Calculated properties

* cubic rubidium sodium zinc fluoride Rb2NaZnF6 in No. 225: r²SCAN lowest optical phonon at the zone centre (negative if imaginary) 93.46 cm⁻¹
* orthorhombic BeHgGe2P4 in No. 40: PET-MAD-S 1.6 (machine-learned potential) volume 19.9 Å³ per atom
* C14H4S12 in P-1, at 6 GPa: HSE06+D3(BJ) computed smallest direct gap 1.480 eV
* monoclinic Mn-Co-Pt-Ni compound Mn2Co3Pt4Ni3 in No. 10, +4.5% biaxial strain in the (001) plane: MACE-MPA-0 (machine-learned potential) energy relative to the unstrained cell 26.71 meV/atom, mean in-plane stress, positive in tension 5.555 GPa
* cubic scandium tin tantalum oxide ScSn2TaO6 in No. 225: SCAN computed smallest direct gap 2.201 eV
* Mn2B in I4/mcm, -1.5% biaxial strain in the (001) plane: GGA-PBEsol volume 8.4 Å³ per atom [expt.: unstrained Mn2B (I4/mcm): volume = 9.29 Å³/atom (diffraction)]
* monoclinic Cs2Pb2STe2 in No. 12: GGA-PBEsol energy of formation -0.68 eV per atom
* monoclinic hafnium niobium nitride Hf3Nb4N7 in No. 12: GGA-PBEsol computed band gap 0.00 eV
* orthorhombic Be-Hf-Ta compound Be8HfTa3 in No. 69: LAK density of states within about 0.4 eV of the Fermi level 0.311 states/eV per atom
* monoclinic Ti-Ni compound TiNi5 in No. 12: GAM energy of formation -0.21 eV per atom
* W2TiS5Te in Cm, +1% biaxial strain in the (001) plane: LDA (remark: doubtful: the gap is so narrow that the bands may be crossed or inverted) computed band gap 0.14 eV
* monoclinic TeAsI in No. 5: LDA hole mass (harmonic mean over directions) 0.608 m_e
* monoclinic barium gold nickel fluoride BaAuNiF6 in No. 5: PBEsol+U largest spin moment on one atom 1.771 μB
* Al4BSb5 in I-4m2: LAK volume 28.3 Å³ per atom
* rhombohedral barium niobium phosphide BaNbP2 in No. 166: r²SCAN bulk modulus 86 GPa
* ZrSi5CGe5 in P3m1: GGA-PBEsol computed band gap 0.00 eV